{"formula": "Ba2BiNbO6", "sg": "P4/mmm", "case": "at 3 GPa", "xc": "WC", "calculated bandgap energy [eV]": 0.0, "experiment": "Ba2BiNbO6 (double perovskite, R-3): band gap = 2.8 eV (film, 300 K, UV-vis-NIR absorption)"}